{"formula": "HfSe2", "sg": "R-3m", "case": "-1.5% biaxial strain in the (0001) plane", "xc": "DFT (LDA)", "volume per atom [Å³/atom]": 23.6}
{"formula": "SrCuSi3", "sg": "I4mm", "xc": "DFT-PBEsol", "volume per atom [Å³/atom]": 17.5}
{"formula": "Na2CuSnCl6", "sg": "R3", "xc": "DFT-PBEsol", "volume per atom [Å³/atom]": 23.5}
{"formula": "Zr3S5Te", "sg": "P3m1", "case": "pressure: 1.5 GPa", "xc": "HSE06+D3(BJ)", "volume per atom [Å³/atom]": 21.7}
{"formula": "BaCdPt2In", "sg": "F222", "xc": "HSEsol", "volume per atom [Å³/atom]": 23.3}
{"formula": "strontium nitride iodide", "sg": "P63/mmc", "case": "pressure: 0.5 GPa", "xc": "DFT-r2SCAN", "volume per atom [Å³/atom]": 26.8, "lab value": "Sr2NI (R-3m) at ambient pressure: volume = 26.69 Å³/atom (150 K, diffraction)"}
{"formula": "Zr2CoAs4", "sg": "P-4m2", "xc": "DFT-HSE06", "volume per atom [Å³/atom]": 17.7}
{"formula": "Ba4Hf3PbO12", "sg": "P4/mmm", "xc": "r2SCAN-L", "volume per atom [Å³/atom]": 14.8}
{"formula": "Hf2RuPd", "sg": "Fm-3m", "xc": "DFT-HSE06", "volume per atom [Å³/atom]": 17.6}
{"formula": "gallium phosphide", "sg": "P63/mmc", "xc": "DFT-r2SCAN", "volume per atom [Å³/atom]": 16.9, "lab value": "GaP (F-43m): volume = 20.24 Å³/atom (diffraction)"}
{"formula": "calcium orthostannate", "sg": "Pbam", "xc": "MACE-MPA-0 (machine-learned potential)", "volume per atom [Å³/atom]": 13.5, "lab value": "volume = 13.02 Å³/atom (diffraction)"}
{"formula": "SrIn2", "sg": "I41/amd", "xc": "vdW-DF-C09", "volume per atom [Å³/atom]": 31.5}
{"formula": "molybdenum mononitride", "sg": "P63/mmc", "case": "uniaxially strained by -0.5% along [0001]", "xc": "HSE12s", "volume per atom [Å³/atom]": 9.7, "lab value": "unstrained MoN (P63mc): volume = 10.01 Å³/atom (diffraction)"}
{"formula": "Ca2ZnO2ClBr", "sg": "I4mm", "xc": "vdW-DF-C09", "volume per atom [Å³/atom]": 17.0}
{"formula": "ZrIr2As2", "sg": "I4/mmm", "xc": "DFT-r2SCAN", "volume per atom [Å³/atom]": 17.3}
{"formula": "ordered Mg0.25Cd0.75S", "sg": "P3m1", "case": "uniaxially strained by +1.5% along [0001]", "xc": "DFT-PBEsol", "volume per atom [Å³/atom]": 24.3}